Simulation summary

orthorhombic ScMg2Sn2 (Cmcm) by DFT-r2SCAN (remark: metallic, and in good metals electrons carry most of the heat) => Pugh's ratio B/G 1.51, longitudinal elastic wave velocity (vl) 4.76 km s⁻¹, S-wave velocity VS 2.82 km s⁻¹, average speed of sound 3.12 km s⁻¹, θD 328 K, minimum phonon thermal conductivity 0.72 W/m·K
orthorhombic Fe3Ni3Pd2 (Pmmm) by DFT-r2SCAN (remark: metallic, and in good metals electrons carry most of the heat) => Pugh's ratio B/G 2.31, longitudinal elastic wave velocity (vl) 5.63 km s⁻¹, S-wave velocity VS 2.95 km s⁻¹, average speed of sound 3.30 km s⁻¹, θD 426 K, minimum phonon thermal conductivity 1.2 W/m·K
triclinic C6H8O6U (P-1) by r²SCAN+rVV10 => Pugh's ratio B/G 1.86, longitudinal elastic wave velocity (vl) 3.22 km s⁻¹, S-wave velocity VS 1.80 km s⁻¹, average speed of sound 2.01 km s⁻¹, θD 276 K, minimum phonon thermal conductivity 0.81 W/m·K
monoclinic SrCrO3 (P21/m) by r²SCAN+U => Pugh's ratio B/G 3.16, longitudinal elastic wave velocity (vl) 6.48 km s⁻¹, S-wave velocity VS 3.06 km s⁻¹, average speed of sound 3.44 km s⁻¹, θD 454 K, minimum phonon thermal conductivity 1.4 W/m·K
MgRu2As2 (I4/mmm) by DFT-r2SCAN (remark: metallic, and in good metals electrons carry most of the heat) => Pugh's ratio B/G 3.48, longitudinal elastic wave velocity (vl) 5.07 km s⁻¹, S-wave velocity VS 2.31 km s⁻¹, average speed of sound 2.61 km s⁻¹, θD 302 K, minimum phonon thermal conductivity 0.82 W/m·K
monoclinic Tl2Ag2PuSe4 (C2/m) by r²SCAN+rVV10 => Pugh's ratio B/G 2.58, longitudinal elastic wave velocity (vl) 2.75 km s⁻¹, S-wave velocity VS 1.39 km s⁻¹, average speed of sound 1.56 km s⁻¹, θD 157 K, minimum phonon thermal conductivity 0.35 W/m·K
Ba2Mg2Sb2O (P63/mmc) by r²SCAN+rVV10 => Pugh's ratio B/G 1.56, longitudinal elastic wave velocity (vl) 4.15 km s⁻¹, S-wave velocity VS 2.44 km s⁻¹, average speed of sound 2.70 km s⁻¹, θD 264 K, minimum phonon thermal conductivity 0.54 W/m·K
monoclinic CsReO2Cl4 (P21/c) by DFT-r2SCAN => Pugh's ratio B/G 2.15, longitudinal elastic wave velocity (vl) 1.92 km s⁻¹, S-wave velocity VS 1.03 km s⁻¹, average speed of sound 1.15 km s⁻¹, θD 115 K, minimum phonon thermal conductivity 0.25 W/m·K
cubic TaRuRhZn (F-43m) by DFT-r2SCAN (remark: metallic, and in good metals electrons carry most of the heat) => Pugh's ratio B/G 2.17, longitudinal elastic wave velocity (vl) 5.56 km s⁻¹, S-wave velocity VS 2.97 km s⁻¹, average speed of sound 3.32 km s⁻¹, θD 406 K, minimum phonon thermal conductivity 1.1 W/m·K
Sc4Ni3Si (Pmm2) by DFT-r2SCAN (remark: metallic, and in good metals electrons carry most of the heat) => Pugh's ratio B/G 3.47, longitudinal elastic wave velocity (vl) 5.41 km s⁻¹, S-wave velocity VS 2.47 km s⁻¹, average speed of sound 2.78 km s⁻¹, θD 323 K, minimum phonon thermal conductivity 0.87 W/m·K
hexagonal U3Co7B2 (P63/mmc) by DFT-r2SCAN (remark: metallic, and in good metals electrons carry most of the heat) => Pugh's ratio B/G 1.99, longitudinal elastic wave velocity (vl) 4.97 km s⁻¹, S-wave velocity VS 2.73 km s⁻¹, average speed of sound 3.04 km s⁻¹, θD 393 K, minimum phonon thermal conductivity 1.1 W/m·K
tetragonal AuIn5Te8 (P-42m) by r²SCAN+rVV10 => Pugh's ratio B/G 2.02, longitudinal elastic wave velocity (vl) 2.87 km s⁻¹, S-wave velocity VS 1.57 km s⁻¹, average speed of sound 1.75 km s⁻¹, θD 160 K, minimum phonon thermal conductivity 0.31 W/m·K
tetragonal LiBi (P4/mmm) by DFT-r2SCAN (remark: metallic, and in good metals electrons carry most of the heat) => Pugh's ratio B/G 3.55, longitudinal elastic wave velocity (vl) 2.63 km s⁻¹, S-wave velocity VS 1.19 km s⁻¹, average speed of sound 1.34 km s⁻¹, θD 139 K, minimum phonon thermal conductivity 0.34 W/m·K; vs lab value: Debye temperature 133 K (calorimetric, T^3 term of low-temperature heat capacity in 1 kOe)
triclinic BaCuCr2O8 (P-1) by DFT-r2SCAN => Pugh's ratio B/G 1.74, longitudinal elastic wave velocity (vl) 4.48 km s⁻¹, S-wave velocity VS 2.56 km s⁻¹, average speed of sound 2.85 km s⁻¹, θD 357 K, minimum phonon thermal conductivity 0.95 W/m·K
tetragonal SrZn2InGe (I4mm) by DFT-r2SCAN (remark: metallic, and in good metals electrons carry most of the heat) => Pugh's ratio B/G 1.71, longitudinal elastic wave velocity (vl) 4.02 km s⁻¹, S-wave velocity VS 2.30 km s⁻¹, average speed of sound 2.56 km s⁻¹, θD 272 K, minimum phonon thermal conductivity 0.61 W/m·K
rhombohedral KCN (R3m) by DFT-r2SCAN => Pugh's ratio B/G 2.93, longitudinal elastic wave velocity (vl) 4.00 km s⁻¹, S-wave velocity VS 1.94 km s⁻¹, average speed of sound 2.18 km s⁻¹, θD 242 K, minimum phonon thermal conductivity 0.61 W/m·K; vs lab value: KCN (NaCl structure, Fm-3m): Debye temperature 123 K (from elastic constants, from measured elastic constants)
orthorhombic Ba5AlIr2O11 (Pnma) by DFT-r2SCAN => Pugh's ratio B/G 2.15, longitudinal elastic wave velocity (vl) 4.54 km s⁻¹, S-wave velocity VS 2.43 km s⁻¹, average speed of sound 2.72 km s⁻¹, θD 322 K, minimum phonon thermal conductivity 0.83 W/m·K
tetragonal Ti6RhCu (I4/mmm) by DFT-r2SCAN (remark: metallic, and in good metals electrons carry most of the heat) => Pugh's ratio B/G 2.33, longitudinal elastic wave velocity (vl) 6.02 km s⁻¹, S-wave velocity VS 3.15 km s⁻¹, average speed of sound 3.52 km s⁻¹, θD 418 K, minimum phonon thermal conductivity 1.1 W/m·K
cubic Co2GeS4 (Fd-3m) by DFT-r2SCAN (remark: metallic, and in good metals electrons carry most of the heat) => Pugh's ratio B/G 3.37, longitudinal elastic wave velocity (vl) 5.51 km s⁻¹, S-wave velocity VS 2.54 km s⁻¹, average speed of sound 2.86 km s⁻¹, θD 335 K, minimum phonon thermal conductivity 0.91 W/m·K
orthorhombic Y3Ir2Cu2Si4 (Immm) by DFT-r2SCAN (remark: metallic, and in good metals electrons carry most of the heat) => Pugh's ratio B/G 1.62, longitudinal elastic wave velocity (vl) 5.74 km s⁻¹, S-wave velocity VS 3.34 km s⁻¹, average speed of sound 3.70 km s⁻¹, θD 424 K, minimum phonon thermal conductivity 1.0 W/m·K
rhombohedral Zn3GaAlSe6 (R3) by DFT-r2SCAN => Pugh's ratio B/G 1.76, longitudinal elastic wave velocity (vl) 4.09 km s⁻¹, S-wave velocity VS 2.33 km s⁻¹, average speed of sound 2.59 km s⁻¹, θD 267 K, minimum phonon thermal conductivity 0.59 W/m·K
monoclinic Te3Cl2 (P21/c) by r²SCAN+rVV10 => Pugh's ratio B/G 1.61, longitudinal elastic wave velocity (vl) 2.67 km s⁻¹, S-wave velocity VS 1.56 km s⁻¹, average speed of sound 1.73 km s⁻¹, θD 164 K, minimum phonon thermal conductivity 0.33 W/m·K
CoRh5Ga4 (P4/mmm) by DFT-r2SCAN (remark: metallic, and in good metals electrons carry most of the heat) => Pugh's ratio B/G 2.39, longitudinal elastic wave velocity (vl) 5.58 km s⁻¹, S-wave velocity VS 2.89 km s⁻¹, average speed of sound 3.23 km s⁻¹, θD 405 K, minimum phonon thermal conductivity 1.1 W/m·K
tetragonal SrMg2Zn4 (I4/mmm) by DFT-r2SCAN (remark: metallic, and in good metals electrons carry most of the heat) => Pugh's ratio B/G 2.34, longitudinal elastic wave velocity (vl) 4.06 km s⁻¹, S-wave velocity VS 2.12 km s⁻¹, average speed of sound 2.37 km s⁻¹, θD 260 K, minimum phonon thermal conductivity 0.63 W/m·K